{"formula": "tetragonal La₂CrCu₃P₄", "sg": "P4̄m2", "xc": "MS1", "magnetic moment [μB per atom]": 0.47}
{"formula": "orthorhombic CaHfN₂", "sg": "Imma", "case": "P1̄-ordered", "xc": "PET-OMat-S (machine-learned potential)", "formation energy [eV per atom]": -1.50}
{"formula": "hexagonal BP", "sg": "P6₃/mmc", "case": "+1.5% equibiaxial strain in (0001)", "lab value": "unstrained BP (F-43m): volume 11.77 Å³/atom (diffraction)", "xc": "GFN1-xTB (tight binding)", "volume [Å³ per atom]": 17.5}
{"formula": "IrIn2", "sg": "Fm-3m", "case": "on the lattice of IrPb2", "xc": "BEEF-vdW", "elastic constant C44 [GPa]": 23.69, "Poisson's ratio (Hill average)": 0.253, "longitudinal speed of sound in a polycrystal [km/s]": 2.796, "transverse speed of sound in a polycrystal [km/s]": 1.608, "elastic Debye temperature [K]": 179.9}
{"formula": "orthorhombic Mg₂AlSbN₄", "sg": "Pmn2₁", "case": "uniaxial [001] strain of +1.5%", "xc": "DD-PBE0", "theoretical smallest direct gap [eV]": 3.333}
{"formula": "Hg2Pt2Ga", "sg": "Immm", "xc": "PET-MAD-S 1.6 (machine-learned potential)", "lowest optical phonon at the zone centre (negative if imaginary) [cm⁻¹]": 45.73}
{"formula": "Al3B4P5As2", "sg": "Imm2", "xc": "PET-OMAD-S+D3(BJ) (machine-learned potential)", "volume [Å³ per atom]": 15.2}
{"formula": "tetragonal SrYF₅", "sg": "P4/mmm", "case": "at the lattice parameters of SrLaF₅", "xc": "GW (G0W0@PBEsol)", "theoretical band gap [eV]": 9.04}
{"formula": "CaAs", "sg": "Fm-3m", "lab value": "CaAs (P-62m): volume 26.39 Å³/atom (diffraction)", "xc": "PET-MAD-S 1.6 (machine-learned potential)", "volume [Å³ per atom]": 27.0}
{"formula": "tetragonal Co₃Al₂", "sg": "P4/mmm", "case": "+1.5% equibiaxial strain in (001)", "xc": "DFT-LDA", "magnetic moment [μB per atom]": 0.37}
{"formula": "TaV8Mo", "sg": "C2/m", "xc": "HSE06 hybrid DFT", "theoretical band gap [eV]": 0.00}
{"formula": "ZrMg2Ga", "sg": "I4/mmm", "xc": "r2SCAN meta-GGA", "density of states within about 0.2 eV of the Fermi level [states/eV per atom]": 0.880, "mean Fermi velocity [10⁵ m/s]": 3.504}